{"compound": "cubic potassium niobium oxide", "expt.": "KNbO3 (Amm2): bulk modulus = 142 GPa (high-pressure X-ray diffraction)", "method": "r²SCAN+rVV10", "compression modulus [GPa]": 200}
{"compound": "alpha-aluminium oxide", "space_group": "R-3c", "expt.": "bulk modulus = 254 GPa (corundum, adiabatic)", "method": "B3LYP", "compression modulus [GPa]": 248}
{"compound": "UO2", "space_group": "Fm-3m", "expt.": "bulk modulus = 212.7 GPa (fluorite, single crystal, from stiffness constants)", "method": "revPBE+D3", "compression modulus [GPa]": 204}
{"compound": "β-HfB2O5", "expt.": "bulk modulus = 223 GPa (single crystal, synchrotron single-crystal X-ray diffraction in a diamond anvil cell)", "method": "HSEsol", "compression modulus [GPa]": 250}
{"compound": "KAl3(SO4)2(OH)6", "space_group": "R-3m", "method": "DFT (PBEsol)", "compression modulus [GPa]": 62}
{"compound": "zinc blende cuprous bromide", "expt.": "bulk modulus = 38.7 GPa", "method": "BEEF-vdW", "compression modulus [GPa]": 36}
{"compound": "α-lithia", "expt.": "bulk modulus = 90 GPa (anti-fluorite)", "method": "optB88-vdW", "compression modulus [GPa]": 83}
{"compound": "zinc blende carborundum", "expt.": "bulk modulus = 224 GPa (β (cubic))", "method": "MS2", "compression modulus [GPa]": 229}
{"compound": "wurtzite indium(III) nitride", "space_group": "P63mc", "expt.": "bulk modulus = 126 GPa (powder)", "method": "HSEsol", "compression modulus [GPa]": 154}
{"compound": "Ca2CuO3", "space_group": "Immm", "method": "DFT (LDA)", "compression modulus [GPa]": 138}
{"compound": "CuSiO3·H2O", "space_group": "R-3", "method": "rVV10", "compression modulus [GPa]": 90}
{"compound": "alpha-iron sesquioxide", "expt.": "bulk modulus = 231 GPa (powder, X-ray diffraction under hydrostatic compression below 30 kbar)", "method": "revPBE", "compression modulus [GPa]": 163}